Calculated properties

At the DFT-PBEsol level, B2 VFe (remark: without LO-TO splitting) shows a top zone-centre optical mode of 212 cm-1. According to DFT-PBEsol, Al1 B1 N2 in P-6m2 (remark: without LO-TO splitting) has a top zone-centre optical mode of 1113 cm-1. According to MACE-MPA-0 (machine-learned potential), K1 O6 Sc1 Zr2 in P4/mmm (remark: without LO-TO splitting) has a top zone-centre optical mode of 827 cm-1. At the DFT (LDA) level, graphite (C) in P6_3/mmc (ε_biax = +1% in the (0001) plane, all other strains zero) (remark: without LO-TO splitting) shows a top zone-centre optical mode of 1553 cm-1. Measurements on unstrained C (hexagonal graphite, P63/mmc) find a highest zone-centre phonon of 1588 cm⁻¹ (infrared spectroscopy). According to optB88-vdW, Si1 Ti1 in Cmmm ((001) biaxial strain, ε = +4.5%) (remark: without LO-TO splitting) has a top zone-centre optical mode of 336 cm-1. According to PET-MAD-S 1.6 (machine-learned potential), Bi1 Sb3 Se2 Te4 in Imm2 (remark: without LO-TO splitting) has a top zone-centre optical mode of 153 cm-1. According to SevenNet-0 (machine-learned potential), Co3 Cu4 Pt1 in P3m1 (remark: without LO-TO splitting) has a top zone-centre optical mode of 247 cm-1. At the DFT-PBE level, TaWO4 in Cmmm (remark: without LO-TO splitting) shows a top zone-centre optical mode of 684 cm-1. At the PET-OMat-S (machine-learned potential) level, ordered Ga0.5Al0.5N in R3m (remark: without LO-TO splitting) shows a top zone-centre optical mode of 693 cm-1. According to PET-OMAD-S (machine-learned potential), ordered Ga0.5In0.5Sb in P3m1 (remark: without LO-TO splitting) has a top zone-centre optical mode of 202 cm-1. According to rev-vdW-DF2, CdI2-type FeBr2 (in the unit cell of CoBr2) (remark: without LO-TO splitting) has a top zone-centre optical mode of 219 cm-1. According to DFT-PBE, Ca1 O2 Sn1 in R3m (remark: without LO-TO splitting) has a top zone-centre optical mode of 448 cm-1.